{"formula": "Hf2NbC3", "sg": "#164", "xc": "DFT (r2SCAN)", "density of states within about 0.4 eV of the Fermi level [states/eV per atom]": 0.236}
{"formula": "Hf5Ga2Sb", "sg": "#69", "case": "neutral interstitial Hf (Hf_i), 32 atoms/cell", "xc": "hybrid DFT (HSE06)", "density of states within about 0.4 eV of the Fermi level [states/eV per atom]": 0.631}
{"formula": "Ti4BTe2", "sg": "#87", "xc": "DFT (PBEsol)", "density of states within about 0.4 eV of the Fermi level [states/eV per atom]": 0.858}
{"formula": "In2Se", "sg": "#194", "case": "Pb substituting for In (PbIn), site fraction 1/16", "xc": "hybrid DFT (HSE06)", "density of states within about 0.4 eV of the Fermi level [states/eV per atom]": 0.325}
{"formula": "PtPd3Te8", "sg": "#164", "case": "S substituting for Te (STe) (site 4 of 4), 12.5% S substitution", "xc": "hybrid DFT (HSE06)", "density of states within about 0.4 eV of the Fermi level [states/eV per atom]": 0.349}
{"formula": "Sr2Pt4Ga3Sn", "sg": "#115", "case": "Cd substituting for Sn (CdSn), site fraction 1/4", "xc": "DFT (LDA)", "density of states within about 0.4 eV of the Fermi level [states/eV per atom]": 0.482}
{"formula": "V6AuSi", "sg": "#200", "case": "neutral Au-on-vanadium antisite defect (Au_V), 32 atoms/cell", "xc": "r2SCAN+D3(BJ)", "remark": "doubtful", "density of states within about 0.4 eV of the Fermi level [states/eV per atom]": 1.008, "spin polarisation near the Fermi level [%]": -2.08, "net spin moment of the cell [μB]": 6.149, "largest spin moment on one atom [μB]": 0.804}
{"formula": "Ba3Sr3Mg3Zn2HgN3", "sg": "Pmmm", "xc": "BEEF-vdW", "density of states within about 0.4 eV of the Fermi level [states/eV per atom]": 0.670, "energy of mixing from BaSrMgZnN and BaSrMgHgN in the Pmmm structure [meV/atom]": -0.955}
{"formula": "MgSc2In", "sg": "Cmcm", "case": "neutral Sc vacancy, 32-atom cell", "xc": "hybrid DFT (HSE06)", "density of states within about 0.4 eV of the Fermi level [states/eV per atom]": 0.553}
{"formula": "Ca3Pd2Ag7", "sg": "C2/m", "case": "neutral Pd vacancy, 36-atom cell", "xc": "DFT (r2SCAN)", "density of states within about 0.4 eV of the Fermi level [states/eV per atom]": 0.394}
{"formula": "Sr3PdGa3", "sg": "#2", "case": "neutral Pd-site vacancy (VPd), 28 atoms/cell", "xc": "r2SCAN+SOC", "density of states within about 0.4 eV of the Fermi level [states/eV per atom]": 0.660}
{"formula": "Ba3NbTi2O9", "sg": "#164", "xc": "MS-PBEl", "density of states within about 0.4 eV of the Fermi level [states/eV per atom]": 0.204}
{"formula": "TaMoSiC3", "sg": "#156", "case": "B substituting for C (BC) (next to 3 Mo and 1 Ta), site fraction 1/12", "xc": "HSE12s", "remark": "doubtful: the average over energy may be far from the value at the Fermi level itself, and can even change the other way", "density of states within about 0.4 eV of the Fermi level [states/eV per atom]": 0.322}
{"formula": "ScNbGe", "sg": "#139", "xc": "DFT (PBEsol)", "density of states within about 0.4 eV of the Fermi level [states/eV per atom]": 0.853}
{"formula": "MoAl2", "sg": "Cmcm", "xc": "DFT (r2SCAN)", "density of states within about 0.4 eV of the Fermi level [states/eV per atom]": 0.275}
{"formula": "Heusler TaCo2Al", "xc": "DFT (r2SCAN)", "density of states within about 0.4 eV of the Fermi level [states/eV per atom]": 0.220, "spin polarisation near the Fermi level [%]": 96.97, "largest spin moment on one atom [μB]": 1.167, "observed": "ordered moment 0.75 μB (for Co)"}
{"formula": "Sr2In3", "sg": "#43", "xc": "r2SCAN+SOC", "density of states within about 0.4 eV of the Fermi level [states/eV per atom]": 0.497}
{"formula": "AlB2-type YbB2", "xc": "DFT (r2SCAN)", "remark": "doubtful", "density of states within about 0.4 eV of the Fermi level [states/eV per atom]": 3.059}
{"formula": "KNi2Sb2P2", "sg": "#71", "xc": "revTPSS", "density of states within about 0.4 eV of the Fermi level [states/eV per atom]": 0.434}
{"formula": "Y6GaBi2", "sg": "P-62m", "xc": "DFT (LDA)", "density of states within about 0.4 eV of the Fermi level [states/eV per atom]": 1.412}
{"formula": "Ca3PtZn3", "sg": "P-1", "case": "Fe substituting for Pt, 1 in 4", "xc": "DFT (r2SCAN)", "density of states within about 0.4 eV of the Fermi level [states/eV per atom]": 0.591, "spin polarisation near the Fermi level [%]": -4.77, "net spin moment of the cell [μB]": 2.28, "largest spin moment on one atom [μB]": 2.842}
{"formula": "Cu2Ru10Ir15Co9", "sg": "#157", "case": "pair in the close arrangement", "xc": "DFT (r2SCAN)", "density of states within about 0.4 eV of the Fermi level [states/eV per atom]": 0.936, "spin polarisation near the Fermi level [%]": -2.32, "net spin moment of the cell [μB]": 19.38, "largest spin moment on one atom [μB]": 1.989, "interaction energy of the pair (negative for attraction) [eV]": -0.020}
{"formula": "NiNb2S4Te2", "sg": "C2/m", "xc": "rVV10", "density of states within about 0.4 eV of the Fermi level [states/eV per atom]": 0.291}
{"formula": "AlB2-type ZrB2", "case": "Al substituting for Zr (AlZr), site fraction 1/8", "xc": "v2-sregTM", "density of states within about 0.4 eV of the Fermi level [states/eV per atom]": 0.101}
{"formula": "TiTa2", "sg": "#139", "case": "Sn substituting for Ta (SnTa), site fraction 1/18", "xc": "DFT (LDA)", "density of states within about 0.4 eV of the Fermi level [states/eV per atom]": 1.449}
{"formula": "Hf2TiVN4", "sg": "#166", "xc": "rVV10+U", "density of states within about 0.4 eV of the Fermi level [states/eV per atom]": 0.489}
{"formula": "RuNiGaAl", "sg": "#47", "case": "Sn substituting for Al (SnAl), 12.5% Sn substitution", "xc": "DFT (r2SCAN)", "density of states within about 0.4 eV of the Fermi level [states/eV per atom]": 0.345}
{"formula": "Y5Sn3", "sg": "#193", "case": "Zn substituting for Sn (ZnSn), site fraction 1/12", "xc": "DFT (LDA)", "density of states within about 0.4 eV of the Fermi level [states/eV per atom]": 0.772}
{"formula": "Y2CrMoCSi2", "sg": "#8", "xc": "DFT (PBEsol)", "density of states within about 0.4 eV of the Fermi level [states/eV per atom]": 0.412}
{"formula": "Y6AlTe2", "sg": "#189", "case": "neutral Te-on-Y antisite defect (TeY) (11-fold site), 27 atoms/cell", "xc": "vdW-DF3-opt1", "density of states within about 0.4 eV of the Fermi level [states/eV per atom]": 1.059}
{"formula": "Pd5Sn", "sg": "R32", "xc": "TM", "density of states within about 0.4 eV of the Fermi level [states/eV per atom]": 0.748}
{"formula": "Hf3Ta2C5", "sg": "#12", "case": "neutral Hf-site vacancy (VHf) (site 1 of 2), 30 atoms/cell", "xc": "MS1", "density of states within about 0.4 eV of the Fermi level [states/eV per atom]": 0.175}